Compound  Symmetry  System  Functional  Remark  Volume [Å³ per atom]  measured
Cd2ZnSe3  No. 156  biaxial ε∥ = -1.5%, (11-20) plane  PBEsol  -  25.9  -
antifluorite dilithium sulfide  No. 225  biaxial ε∥ = +3.6%, (110) plane  PBE  -  16.3  unstrained Li2S (Fm-3m): volume = 15.62 Å³/atom (diffraction)
FeCoB2  No. 26  -  SevenNet-l3i5 (machine-learned potential)  -  7.9  -
LaBi3O8  No. 8  -  MACE-MPA-0 (machine-learned potential)  -  15.5  -
HgIn2Se4  I-4  -0.75% biaxial strain in the (001) plane  PBE  -  30.3  unstrained HgIn2Se4 (I-4): volume = 28.00 Å³/atom (diffraction)
Ge3Si  P3m1  -  GFN1-xTB (tight binding)  -  23.7  -
Ba2ZrSnO6  P4/mmm  -0.5% uniaxial strain along [100]  r2SCAN  -  14.5  -
GaAl3PAs3  Cm  +0.8% uniaxial strain along [010]  WC  -  22.4  -
Pb4SSeTe2  No. 6  -  rev-vdW-DF2  -  31.8  -
In2GaAs3  P3m1  -  PBEsol  -  26.4  -
HfSnS4  No. 51  -  r2SCAN  -  24.9  -
BiRuTi2O6  R3  -  PBEsol  -  11.3  -
B2 ruthenium monoaluminide  -  -  PBE  -  13.5  volume = 13.39 Å³/atom (diffraction)
YAl3N4  No. 65  -  PBE  -  10.2  -
EuGe2-type calcium disilicide  -  -  RPBE  -  22.3  volume = 22.25 Å³/atom (diffraction)
Pb8Se7Te  No. 12  biaxial ε∥ = +2%, (100) plane  MACE-MPA-0 (machine-learned potential)  -  31.4  -
Au2Cu  P-3m1  +0.75% biaxial strain in the (0001) plane  AM05  -  15.4  -
Mn2Ta2O7  No. 227  biaxial ε∥ = +1.6%, (001) plane  PBE  not the ground state  12.8  -
α-manganous sulfate  -  biaxial ε∥ = +1.5%, (100) plane  PET-OMat-S+D3(BJ) (machine-learned potential)  -  12.4  unstrained MnSO4 (Cmcm): volume = 12.09 Å³/atom (diffraction)
W2MoC3  No. 187  uniaxially strained by -1% along [11-20]  PBE  -  10.4  -
Pd7Ni2Cu19  No. 123  -  PBE  -  12.8  -
CoPtPdZn  No. 25  biaxial ε∥ = +2%, (100) plane  SevenNet-l3i5 (machine-learned potential)  -  14.6  -
Cd2SSe  No. 156  -  PET-OMat-S (machine-learned potential)  -  28.0  -
Fe2NiP2O8  P21/c  -  PBE+U  -  11.8  -